Simulation summary

1. hexagonal Li3P (P63/mmc), +1% biaxial strain in the (11-20) plane: PBEsol on HSE06 bands+SOC one-third of the trace of the electron mobility tensor at 300 K 228.5 cm²/Vs, average in-plane electron mobility at 300 K (strain plane) 236.8 cm²/Vs, electron mobility μ_e normal to the strain plane at 300 K 211.8 cm²/Vs, isotropically averaged hole mobility (T = 300 K) 49.96 cm²/Vs, average μ_h in the strain plane at 300 K 31.71 cm²/Vs, component of the hole mobility tensor normal to the strained plane at 300 K 86.47 cm²/Vs
2. lead metaniobate (No. 162): HSE03 calculated electronic band gap 2.85 eV
3. wurtzite boron phosphide, +2.4% biaxial strain in the (11-20) plane: PBE+rVV10L calculated electronic band gap 1.00 eV [experiment: unstrained BP (phase not stated): band gap 2.1 eV (indirect, approximate)]
4. HfTaB4 (Pmmm): PET-OMAD-S (machine-learned potential) mean atomic volume 9.3 Å³/atom
5. Ca2N2Zn (No. 139): PBE reciprocal of the direction-averaged inverse hole effective mass 0.798 m0
6. α′-Ag3In, at 2.5 GPa: PET-OMAD-S (machine-learned potential) mean atomic volume 17.3 Å³/atom [experiment: Ag3In (Pm-3m) at ambient pressure: volume 17.79 Å³/atom (diffraction)]
7. Al2NP (No. 160), -2.4% biaxial strain in the (0001) plane: PBE+D3(BJ) compression modulus 124 GPa
8. AuRh2Sc3 (No. 164): BLYP (remark: doubtful: it includes the strain energy of another functional's geometry) enthalpy of mixing ΔH_mix from the Pm-3m end members ScRh and ScAu 36.78 meV/atom
9. cubic Laves phase LaNi2: PBEsol compression modulus 117 GPa
10. cubic aluminum arsenide, at 4 GPa: r2SCAN mean atomic volume 21.8 Å³/atom [experiment: AlAs (F-43m) at ambient pressure: volume 22.67 Å³/atom (diffraction)]
11. MoNTi (No. 160): r2SCAN mean ρ_0 × λ over crystal directions 11.13 10⁻¹⁶ Ω m², in-plane ρλ product 11.35 10⁻¹⁶ Ω m², out-of-plane (c-axis) ρλ product 10.71 10⁻¹⁶ Ω m², Hill-averaged Poisson ratio 0.384
12. AlGaN2 (No. 156), -1% biaxial strain in the (11-20) plane: PBEsol Hill-averaged Poisson ratio 0.271, longitudinal sound speed in the polycrystalline material 8.618 km/s, transverse sound velocity v_t of the polycrystalline aggregate 4.832 km/s, Debye temperature from elastic constants 724.4 K
13. wurtzite zinc(II) sulfide, -2% uniaxial strain along [0001]: Stillinger-Weber (force field) energy difference ΔE with respect to the unstrained lattice 1.696 meV/atom, uniaxial stress (+ tensile, − compressive) -1.442 GPa
14. wurtzite GeSi (No. 186), -1.6% biaxial strain in the (0001) plane: GW (G0W0@PBE) calculated direct band gap 1.394 eV
15. CaTl3 (Pm-3m): PET-OMAD-S (machine-learned potential) (remark: without LO-TO splitting) highest Γ-point phonon frequency 143 cm^-1
16. RuO2 (P42/mnm): MACE-MPA-0 (machine-learned potential) ΔH_f -1.17 eV atom⁻¹ [experiment: formation enthalpy -72.8 kcal/mol (298 K)]